DFT results

1. tetragonal Y₂Rh (#140): r²SCAN maximum atomic magnetic moment μ_max 0.09 Bohr magnetons, volume magnetization μ_0M 0.06 T, absolute value of the spin polarization at E_F 22 %, ferromagnetic stabilization energy relative to the lowest competing magnetic order 1 meV per magnetic atom
2. orthorhombic LiBeN (#31): r2SCAN+rVV10 G 86 GPa, Young's modulus (Y) 206 GPa
3. Gd2HgSe4 (I-42d): r²SCAN calculated minimum direct band gap 1.11 eV
4. monoclinic RbSbCl₂F₂ (#13): r2SCAN+rVV10 magnetization M 0.0 μB/atom
5. hexagonal LiGaGe (#186): r²SCAN G 48 GPa, Young's modulus (Y) 114 GPa
6. triclinic NaMnB₂O₅ (#2): r2SCAN+U calculated minimum direct band gap 1.94 eV
7. alpha-Pb₃O₂(SO₄): r2SCAN+rVV10 enthalpy of formation -1.5 eV per atom; vs observed: formation enthalpy = -334.4 kcal/mol (298 K)
8. tetragonal GdCo₄B₄ (#137): PBE calculated density 8.21 g/cm3, decomposition energy ΔE_d (compound minus competing phases) 27 meV atom⁻¹, atomisation energy per atom 5.90 eV per atom, density of states at the Fermi level 0.70 per eV per atom
9. tetragonal RbBF₄ (#137): r²SCAN mean energy of the filled rubidium p states -6.03 eV, energy gap from the top of the Rb p band up to the bottom of the F p band 1.09 eV
10. tetragonal UCo₂B₂ (#139): r²SCAN magnetization M 0.0 μB/atom
11. tetragonal MnPd₂Zn (#139): r²SCAN calculated density 9.64 g/cm3, decomposition energy ΔE_d (compound minus competing phases) 4 meV atom⁻¹, atomisation energy per atom 3.79 eV per atom, density of states at the Fermi level 0.15 per eV per atom
12. rhombohedral CaSiF₆ (#148): r2SCAN0 calculated energy band gap 11.4 eV
13. triclinic NiFe₂F₆ (#1): r2SCAN+U calculated density 4.12 g/cm3, decomposition energy ΔE_d (compound minus competing phases) 94 meV atom⁻¹
14. CsBa2Cr2F9 (C2): r2SCAN+U calculated density 5.13 g/cm3, decomposition energy ΔE_d (compound minus competing phases) 112 meV atom⁻¹
15. triclinic MgMnTiVO₆ (#1): r²SCAN calculated density 4.42 g/cm3, decomposition energy ΔE_d (compound minus competing phases) 12 meV atom⁻¹, atomisation energy per atom 5.94 eV per atom
16. cubic Cs₂NaFeF₆ (#225): r2SCAN+U average volume per atom 17 Å³ per atom; vs observed: volume = 16.68 Å³/atom (diffraction)
17. cubic Pd₃VTe₄ (#215): PBE average volume per atom 29 Å³ per atom
18. HfRhSi (Pnma): PBE enthalpy of formation -1.1 eV per atom
19. cubic KCaAs (#216): HSE06 magnetization M 0.0 μB/atom
20. LaWN3 (Pna21): r²SCAN calculated density 9.35 g/cm3, decomposition energy ΔE_d (compound minus competing phases) 6 meV atom⁻¹, atomisation energy per atom 6.47 eV per atom
21. TiRuF6 (R-3): r2SCAN+rVV10 calculated density 4.43 g/cm3, decomposition energy ΔE_d (compound minus competing phases) 68 meV atom⁻¹, atomisation energy per atom 4.95 eV per atom
22. orthorhombic KOH·2H₂O (#26): r2SCAN+rVV10 magnetization M 0.0 μB/atom
23. tetragonal VCo₂IrH (#131): r²SCAN magnetization M 0.2 μB/atom
24. tetragonal CsNa₄Au (#140): r²SCAN magnetization M 0.0 μB/atom